DFT results

DD-r2SCANH gives chalcopyrite CuAlSe2 (under biaxial strain of +3% in the (100) plane) a theoretical E_gap of 2.22 eV. When unstrained CuAlSe2 (I-42d) is measured, the band gap is 2.61 eV (diffuse reflectance).

rMGGAC gives ordered In0.75Al0.25Sb (space group Amm2, no. 38) a theoretical E_gap of 1.48 eV.

DFT-HSE06 predicts that Cd6TiO8 (space group Fm-3m, no. 225) (at 6 GPa) has a theoretical E_gap of 1.77 eV.

HSE12s predicts that Zr2CoNiSi2 (space group C2/m, no. 12) (under uniaxial strain of -0.75% in the [100] direction) has a theoretical E_gap of 0.00 eV.

DFT-PBEsol gives Au2SnSb (space group P4/mmm, no. 123) a theoretical E_gap of 0.00 eV.

DFT-r2SCAN gives Ru3Al2Si (space group Cmmm, no. 65) (+4.5% biaxial strain parallel to (100), zero out-of-plane strain) a theoretical E_gap of 0.00 eV.

DFT-r2SCAN predicts that CaCuO2 (space group Cmmm, no. 65) (+1.5% strain along [001], no Poisson relaxation) has a theoretical E_gap of 0.00 eV. When unstrained CaCuO2 (P4/mmm) is measured, the band gap is 1.5 eV.

DFT-HSE06 gives orthorhombic-I ZrO2 (space group Pbca) (-0.8% biaxial strain in the (001) plane) a theoretical E_gap of 5.47 eV. In the lab, unstrained ZrO2 (phase not stated) shows a band gap of 5.8 eV (indirect).

DFT-PBEsol gives Hf6ZrTiAs2 (space group P4/mmm) a theoretical E_gap of 0.00 eV.

DFT-HSE06 gives cubic Ag3PO4 (under uniaxial strain of -0.8% in the [001] direction) a theoretical E_gap of 1.79 eV.

DFT-HSE06 predicts that Sn2As2Te5 (space group P-3m1, no. 164) (P-3m1-ordered, unlike-pair fraction 14%) has a theoretical E_gap of 0.00 eV.

DFT-HSE06 gives Cs2Tl3I2Br3 (space group C2/m, no. 12) a theoretical E_gap of 3.54 eV.

HSE03 predicts that Ni5GaP (space group P4/mmm, no. 123) (under biaxial strain of +2% in the (100) plane) has a theoretical E_gap of 0.00 eV.

DFT-HSE06 predicts that SrPd2GeP (space group I4mm) has a theoretical E_gap of 0.00 eV.

DFT-HSE06 predicts that YAlTa2O8 (space group I-4, no. 82) has a theoretical E_gap of 4.95 eV.

DFT-r2SCAN predicts that InBiS2 (space group C2/m, no. 12) (at 1.5 GPa) has a theoretical E_gap of 0.00 eV.